TM run on YInSc₂Te₂ in P4mm finished: volume = 25.6 Å³ per atom
PBEsol run on MgY₃GaSi in I4/mmm finished: volume = 22.9 Å³ per atom
rVV10 run on AsSeCl in P3m1 finished: volume = 24.6 Å³ per atom
PET-OMAD-S (machine-learned potential) run on strontium dihydride in Fm-3m finished: volume = 16.1 Å³ per atom [experiment: SrH2 (Pnma): volume 14.93 Å³/atom (293 K, diffraction)]
r²SCAN run on Pb₃STe₂ in C2/m finished: volume = 31.9 Å³ per atom
PBEsol run on Rh₂ZnB₂ in I4/mmm finished: volume = 10.7 Å³ per atom
r²SCAN run on MoGeSi in I4mm finished: volume = 14.2 Å³ per atom
r2SCAN+D3(BJ) run on AsTeS₂ in P1 finished: volume = 29.4 Å³ per atom
r²SCAN run on BeCdGe₂As₄ in I-4, -2% [001] uniaxial strain finished: volume = 22.3 Å³ per atom
MS-PBEl run on AlPS₃Se in P1, (001) biaxial strain, ε = +1.6% finished: volume = 25.7 Å³ per atom
r²SCAN run on Cd3Zn2S5 in I-4m2 finished: volume = 22.9 Å³ per atom
PBEsol run on Sn₃Se₄ in C2/m finished: volume = 27.3 Å³ per atom
r2SCAN+D3(BJ) run on P in Amm2, +1% biaxial strain in the (001) plane finished: volume = 21.4 Å³ per atom [experiment: unstrained P (Cmce): volume 19.03 Å³/atom (293 K, diffraction)]
PBEsol run on TiGeSi in Imm2 finished: volume = 14.7 Å³ per atom
HSE06 run on MgBe2ZnSe4 in P-42m finished: volume = 20.7 Å³ per atom
PBEsol run on La₃YRh₄ in Cm finished: volume = 22.0 Å³ per atom
PBEsol run on ordered Si₁.₅Ge₀.₅C in I-4m2, (100) biaxial strain, ε = -1.5% finished: volume = 12.9 Å³ per atom
PBEsol run on BaPdAgCd in R3m finished: volume = 25.9 Å³ per atom
HSE06 run on ScLiZnAl in F-43m finished: volume = 16.2 Å³ per atom
MACE-MPA-0 (machine-learned potential) run on Hf₂GaN in R3m, under 2.5 GPa pressure finished: volume = 15.3 Å³ per atom
HSE06 run on niobium(IV) selenide in P4₂/mnm, under 2.5 GPa pressure finished: volume = 22.5 Å³ per atom [experiment: NbSe2 (P-6m2) at ambient pressure: volume 22.24 Å³/atom (diffraction)]
PET-OMat-S (machine-learned potential) run on CsYTe₂ in R3m finished: volume = 40.2 Å³ per atom
LDA run on BaCu₂Al in R-3m, +2.25% [0001] uniaxial strain finished: volume = 21.9 Å³ per atom
r²SCAN run on CaHgO₂ in P6₃/mmc finished: volume = 17.2 Å³ per atom